MACE-MPA-0 (machine-learned potential) gives Mg2SeSO2 (space group R3m, No. 160) (2 + 2 superlattice) a volume of 15.2 Å³ per atom.

PBE gives CuAu-ordered Ga2SbAs (space group P-4m2) (1 + 1 superlattice) a volume of 26.8 Å³ per atom.

MACE-MPA-0 (machine-learned potential) predicts that Cu4O2SeS (space group P2, No. 3) (1 + 1 superlattice) (remark: doubtful) has a volume of 14.7 Å³ per atom.

vdW-DF-cx predicts that Mg3Sb2As4 (space group P-43m, No. 215) has a volume of 28.8 Å³ per atom.

r²SCAN predicts that orthorhombic CaCl2 (space group Pnnm, No. 58) has a volume of 28.1 Å³ per atom. Experimentally, it has a volume of 28.09 Å³/atom (diffraction).

WC predicts that ScVGe2 (space group Pmn21, No. 31) has a volume of 16.4 Å³ per atom.

EAM (force field) predicts that ZrAlFe4 (space group Pmma, No. 51) (2 + 2 superlattice) has a volume of 13.6 Å³ per atom.

PBE predicts that ScInGaAlO6 (space group R3) (1 + 1 superlattice) has a volume of 10.8 Å³ per atom.

PBE gives ZrTi2VGe4 (space group Pmmm) a volume of 16.7 Å³ per atom.

MACE-MPA-0 (machine-learned potential) predicts that HfTiC2 (space group P-6m2, No. 187) (remark: doubtful: it relaxed to a cell whose proportions differ from the given one's by over 8%) has a volume of 11.5 Å³ per atom.

PBE predicts that Cd2SSe (space group P-4m2, No. 115) has a volume of 27.9 Å³ per atom.

PBEsol predicts that BaSrZrTiO6 (space group Pm, No. 6) (1 + 1 superlattice) has a volume of 13.4 Å³ per atom.

MACE-MPA-0 (machine-learned potential) predicts that Ba2ZrTiO6 (space group Pmm2, No. 25) has a volume of 14.5 Å³ per atom.

r²SCAN predicts that CsSnI2Br perovskite (space group P4/mmm, No. 123) has a volume of 45.7 Å³ per atom.

AM05 gives Cd2ZnHgS2Se2 (space group P3m1, No. 156) (3 + 3 superlattice) a volume of 25.9 Å³ per atom.

EAM (force field) predicts that AgPt (space group Pmmm, No. 47) (3 + 3 superlattice) has a volume of 15.8 Å³ per atom.